First-principles data

Compound & Symmetry & Method & Remark & Volume per atom [A^3/atom] & expt. \\
\hline
YInGa3Al3N8 & Pm & PBEsol & - & 12 & - \\
trigonal B2NSb & #156 & r2SCAN+SOC & - & 12 & - \\
orthorhombic TaYO4 & #22 & SevenNet-l3i5 (machine-learned potential) & - & 15 & TaYO4 (P2/c): volume 12.25 Å³/atom (diffraction) \\
orthorhombic NbTiO4 & #65 & SevenNet-l3i5 (machine-learned potential) & - & 11 & - \\
Ti3InO6 & R3 & PBE & - & 11 & - \\
monoclinic Ag2Mo3 & #12 & r2SCAN & - & 16 & - \\
Al3Ag & Pm-3m & EAM (force field) & - & 17 & - \\
TiPtSTe3 & Pm & PBE+D3(BJ) & - & 23 & - \\
monoclinic MoTiGe2Si2 & #5 & PBE & - & 15 & - \\
trigonal SnCuAuAg & #156 & PBEsol & - & 19 & - \\
orthorhombic TiSi & #65 & PBEsol & - & 14 & - \\
LaLuO3 & P3m1 & MACE-MPA-0 (machine-learned potential) & - & 15 & - \\
monoclinic GaInSb2 & #8 & PBEsol & - & 32 & - \\
Se & P3121 & MACE-MPA-0+D3(BJ) (machine-learned potential) & doubtful: it relaxed to a cell whose proportions differ from the given one's by over 8% & 29 & volume 27.26 Å³/atom (diffraction) \\
monoclinic InAl2Ni & #10 & vdW-DF-cx & - & 17 & - \\
orthorhombic Pb4S2TeSe & #42 & MACE-MPA-0 (machine-learned potential) & - & 31 & - \\
LaOI & P4/nmm & r2SCAN+rVV10 & - & 26 & volume 26.12 Å³/atom (diffraction) \\
orthorhombic Ga2In2As3N & #42 & PET-OMAD-S (machine-learned potential) & - & 22 & - \\
rhombohedral Ga2In3As3Sb2 & #160 & PET-OMat-S+D3(BJ) (machine-learned potential) & - & 29 & - \\
rhombohedral AlLiS2 & #160 & MACE-MPA-0 (machine-learned potential) & - & 20 & - \\
rhombohedral ZnMgSi2O6 & #146 & r2SCAN & - & 9 & - \\
W2MoGe3Si3 & Cm & PBE & - & 15 & - \\
B2NAs & C2/m & PET-OMAD-S (machine-learned potential) & doubtful: it relaxed to a cell whose proportions differ from the given one's by over 8% & 11 & - \\
trigonal ZnMgTe2 & #156 & PBEsol & - & 31 & - \\